- Fe$_{7}$Ga (space group Fm$\bar{3}$m, no. 225): DFT-LDA calculated band gap 0.0 eV
- Na2InBiIBr5 (space group P1): optB88-vdW calculated band gap 1.9 eV
- Mo$_{4}$Ta (space group I4/m, no. 87): HSE06 hybrid DFT calculated band gap 0.0 eV
- AsGaIn$_{3}$P$_{3}$ (space group Amm2, no. 38), biaxial ε$_{∥}$ = +1%, (001) plane: evGW0@r²SCAN calculated band gap 1.2 eV
- cinnabar-type mercury monoxide, biaxial ε$_{∥}$ = +1.5%, (11$\bar{2}$0) plane: BLYP+D3 calculated band gap 0.6 eV [observed: unstrained HgO (Pnma): band gap 1.9 eV (powder)]
- GeHf$_{2}$O$_{8}$Sn (space group C222, no. 21): DFT (PBEsol) calculated band gap 3.0 eV
- Cu$_{2}$P$_{2}$Zr (space group P$\bar{3}$m1, no. 164), fixed Cu$_{2}$ZrAs$_{2}$ cell: DFT (PBEsol) calculated band gap 0.0 eV
- ZnCuGaAl (space group Cmme): HSE12s+SOC calculated band gap 0.0 eV
- TiPt6Pd (space group P4/mmm), +2% biaxial strain in the (001) plane: r2SCAN meta-GGA calculated band gap 0.0 eV
- hexagonal vanadium diboride, uniaxial strain ∥ [0001]: +1.5%: DFT-LDA calculated band gap 0.0 eV [observed: unstrained VB2 (P6/mmm): band gap 0 eV (a metal, no gap)]
- Mg$_{6}$NiPd$_{4}$Pt (space group I4/mmm, no. 139), uniaxial strain ∥ [001]: -1.6%: DFT-LDA calculated band gap 0.0 eV
- CoGe$_{2}$Hf (space group P4/nmm, no. 129), (110) biaxial strain, ε$_{∥}$ = +4.5%, ε$_{⊥}$ = 0: DFT (PBEsol) calculated band gap 0.0 eV